Simulation summary

Task: estimate the r²SCAN result for GeScBiTe4 (space group Cmme).
Answer: formation energy -0.48 eV/atom

Task: estimate the rev-vdW-DF2 result for PbHgS$_2$ (space group R3m, No. 160).
Answer: lowest optical phonon at the zone centre (negative if imaginary) 19.35 cm⁻¹

Task: estimate the PET-MAD-S 1.6 (machine-learned potential) result for ZrTiSe$_4$ (space group P$\bar{4}$m2, No. 115) (under 1.5 GPa).
Answer: volume 22.8 Å³/atom
Experiment gives ZrTiSe4 (P2/m) at ambient pressure a volume of 23.13 Å³/atom (diffraction).

Task: estimate the TPSS result for CdCo$_3$O$_4$ (space group Pm$\bar{3}$m, No. 221) (remark: not the ground state).
Answer: net magnetic moment 1.11 μB/atom